We ran MACE-MPA-0 (machine-learned potential) on the In<sub>Zn</sub> defect (site 3 of 3) in Zn<sub>3</sub>Cu<sub>4</sub>Mg (P4/mmm) (site fraction 1/12) and found that its ΔE<sub>sub</sub> is 0.47 eV. We ran PET-OMat-S (machine-learned potential) on Cl substituting for S (site 2 of 3) in InGaS3 (P61) (1 in 18) and found that its ΔE<sub>sub</sub> is -0.20 eV. When the (100) facet of PbCs<sub>2</sub>Cl<sub>2</sub>Br<sub>2</sub> (I4/mmm) (thickness t = 14.0 Å) is calculated with DFT-HSE06, the average nearest-neighbor distance ⟨d<sub>NN</sub>⟩ is 3.079 Å, the slab thickness d between the centres of the outermost atoms is 11.45 Å and the min. internuclear distance is 2.715 Å. We ran DFT-PBEsol on the (11-20) facet of FeCs<sub>2</sub>F<sub>6</sub> (P-3m1) (thickness t = 6.1 Å) and found that its E<sub>vac</sub> − E<sub>CBM</sub> is 4.79 eV. We ran DFT-PBEsol on a (100) thin film of SnLa<sub>2</sub>Se<sub>5</sub> (~12 Å thick, indexed on the ordered crystal's axes, outermost Se replaced by Te) and found that its average nearest-neighbor distance ⟨d<sub>NN</sub>⟩ is 2.817 Å, its separation of the outermost nuclei along the surface normal is 11.79 Å and its distance from a substituted site to the nearest host atom in the film is 2.925 Å. We ran DFT-r2SCAN on D019 GaFe<sub>3</sub> (P6<sub>3</sub>/mmc) and found that its N(E) within ~0.4 eV of E<sub>F</sub> is 0.617 states/eV per atom, its spin polarisation of the electronic states near the Fermi level is -44.51 % and its highest spin magnetic moment among all atomic sites is 2.634 μB. Measurements on GaFe3 (Fm-3m) find an ordered moment of 1.7 μB (for Fe). When the (100) surface of Au5Ag2Al (Pbam) (8.4 Å film) is calculated with DFT-HSE06, the theoretical E<sub>gap</sub> is 0.00 eV. When the (100) facet of Al<sub>2</sub>Ga<sub>3</sub>P<sub>5</sub> (Imm2) (thickness t = 3.9 Å) is calculated with DFT-r2SCAN, the E<sub>vac</sub> − E<sub>CBM</sub> is 3.63 eV. When AgPd<sub>4</sub>Sc<sub>3</sub> (R-3m) is calculated with DFT-HSE06, the N(E) within ~0.4 eV of E<sub>F</sub> is 0.468 states/eV per atom. When the Pt<sub>Au</sub> defect in Au<sub>3</sub>Ni<sub>2</sub>Ti<sub>3</sub> (P-62m) (site fraction 1/9) is calculated with DFT-HSE06, the ΔE<sub>sub</sub> is -1.12 eV. When TiSc<sub>2</sub>As<sub>3</sub> (I4/mmm) is calculated with DFT-r2SCAN, the heat of formation is -1.38 eV per atom. We ran optB88-vdW on the Ir<sub>Hf</sub> defect (10-fold site) in Hf<sub>3</sub>Te<sub>2</sub> (I4/mmm) (site fraction 1/15) and found that its ΔE<sub>sub</sub> is -0.13 eV.